First-principles data

[GGA-PBEsol] CuSbSe (Pmn21), (100) surface, 5.7 Å film: mean density of states in a window of roughly ±0.2 eV centred on EF = 0.212 states/eV per atom
[PET-OMAD-S+D3(BJ) (machine-learned potential)] RhGa (#198): V/N = 13.4 A^3/atom [expt.: RhGa (Pm-3m): volume = 13.55 Å³/atom (diffraction)]
[r2SCAN+D3(BJ)+SOC] MgZr₄Cu (#123), (110) surface plane, 8.8 Å film: surface formation energy = 1.93 J m-2
[r²SCAN] Mg4Rh5Ge (P4/mmm), (110) surface, 8.6 Å film: surface formation energy = 1.61 J m-2
[r2SCAN+rVV10] gamma′-TaCo₃, Au substitutional on Co, 1 in 24: mean density of states in a window of roughly ±0.4 eV centred on EF = 0.783 states/eV per atom
[HSE] CuF3 (Im-3), Cd substituting for Cu, 1 in 8 (remark: doubtful: the cells may differ in a second way, such as a distortion that only some of them made, so their differences needn't come from the stated change): substitutional energy = -4.48 eV
[r2SCAN+rVV10] Fe₂Ni₇ (#162), (0001) surface plane, 6.0 Å film: magnetic moment = 1.29 μB per atom
[AM05] SrMn2Ge2 (I4/mmm): mean density of states in a window of roughly ±0.4 eV centred on EF = 0.798 states/eV per atom, electron spin polarization in an energy window around EF = -17.85 %, largest atomic spin magnetic moment = 3.312 μB
[r²SCAN] Ga3B3NAs5 (P2), neutral As vacancy (site 1 of 3), 24-atom cell: mean radial displacement of the defect's first coordination shell (positive outward) = -0.620 Å, largest displacement of a host atom = 2.475 Å
[optB88-vdW] CaLa₂Ag₂Al₇ (#160) (remark: doubtful: it includes the strain energy of another functional's geometry): E_mix (ref. Ca₃Ag₂Al₇ and La₃Ag₂Al₇, both R-3m) = 2.869 meV/atom
[DD-RSH-CAM] Cs₂Cd₂SPo₂ (#12), neutral Cd-site vacancy, 28-atom cell (remark: doubtful): calculated widest DOS gap near the Fermi level EF = 1.300 eV, total spin magnetic moment of the cell = 0.000 μB, largest atomic spin magnetic moment = 0.088 μB
[DFT-LDA] 2H-SiGe: V/N = 21.1 A^3/atom
[HSEsol] AuAlClBr₃, atomically thin sheet (remark: doubtful): ionization potential = 7.55 eV
[r²SCAN] Ag₂ZnGeS₄ (#31), Sb substitutional on Zn, 1 in 4: calculated widest DOS gap near the Fermi level EF = 0.838 eV, calculated energy of the lowest unoccupied state relative to the highest occupied state = 0.000 eV [expt.: undoped Ag2ZnGeS4 (tetragonal, I-42m): band gap = 2.5 eV]
[r²SCAN] TiTaNb2N4 (P4mm), (110) surface, 8.6 Å film: electron work function = 2.87 eV
[GGA-PBEsol] ZrZn₂Sb (#119), (100) surface plane, 4.0 Å film: surface formation energy = 1.29 J m-2
[r²SCAN] K₂MgC₂O₆ (#166): calculated widest DOS gap near the Fermi level EF = 4.900 eV, calculated energy of the lowest unoccupied state relative to the highest occupied state = 4.900 eV
[r2SCAN+D3(BJ)-ATM+SOC] Y8Te (P-62m), neutral Te interstitial, 27-atom cell, Y-rich (remark: doubtful: it includes the strain energy of another functional's geometry): formation energy E_f = 1.99 eV
[r2SCAN+SOC] CdZnS₂ (#115), (100) surface plane, 13.8 Å film (remark: doubtful: it includes the strain energy of another functional's geometry): surface formation energy = 0.48 J m-2
[GGA-PBEsol] Ti₃Co₂Ga₃ (#189), (10-10) surface plane, 11.4 Å film: electron work function = 4.11 eV
[r²SCAN] BaZnP, slab model of the (010) surface, about 12 Å thick (on the ordered crystal's own axes), with Cd for the outermost Zn: CBM depth below vacuum = 2.68 eV
[GGA-PBEsol] TlZnCl₃ (#9), neutral Zn antisite on the Tl site, 30-atom cell: total spin magnetic moment of the cell = 1 μB, largest atomic spin magnetic moment = 0.352 μB
[rVV10] TiCr₂Te₆ (#12): formation energy per atom = -0.30 eV/atom
[r2SCAN+rVV10] Rb₅CoTeO₂ (#123), Ba substitutional on Rb (10-fold site), 1 in 20: substitutional energy = -0.26 eV